First-principles data

formula	symmetry	system	method	remark	V/N [Å^3/atom]	measured
2H-WS2	P63/mmc	-	GFN1-xTB (tight binding)	doubtful: it relaxed to a cell whose proportions differ from the given one's by over 8%	17.1	volume 17.68 Å³/atom (diffraction)
WTi2VS8 (tungsten titanium vanadium sulfide)	No. 35	+1.2% biaxial strain in the (001) plane	PET-MAD-S 1.6 (machine-learned potential)	-	18.9	-
fluorite-type SnO2	-	-	PET-OMAD-S (machine-learned potential)	-	11.0	SnO2 (P42/mnm): volume 11.91 Å³/atom (diffraction)
PtTe (platinum telluride)	No. 225	-	PBE+D3(BJ)	-	20.9	PtTe (P63/mmc): volume 19.93 Å³/atom (diffraction)
In2PAs	No. 156	-	GGA-PBE	-	28.0	-
SrNbO2S	No. 123	-	MACE-MPA-0 (machine-learned potential)	-	16.7	-
CuZnAs (copper zinc arsenide)	No. 216	-1% biaxial strain in the (001) plane	PET-MAD-S 1.6 (machine-learned potential)	-	16.4	-
Ni2AsBr	No. 187	at 15 GPa	r²SCAN	doubtful: it relaxed to a cell whose proportions differ from the given one's by over 8%	14.4	-